Y2Cu2O5 (Pna21): calculated and measured properties

Volume
- lab: 13.14 Å³/atom (diffraction)
- lab: 13.05 Å³/atom (diffraction)
- lab: 13.07 Å³/atom (diffraction)
- calculated, r2SCAN+U: 13.11 Å³/atom
- calculated, r2SCAN+U+rVV10: 12.97 Å³/atom
- calculated, DFT-HSE06: 13.08 Å³/atom
- calculated, DFT-r2SCAN: 13.1 Å³/atom

Formation energy
- lab: -2210 kJ/mol, or -2.545 eV/atom (formation enthalpy, powder, 298.15 K)
- calculated, DFT-r2SCAN: -2.462 eV/atom
- calculated, r2SCAN+U+rVV10: -2.537 eV/atom
- calculated, r2SCAN+U: -2.541 eV/atom
- calculated, DFT-HSE06: -2.376 eV/atom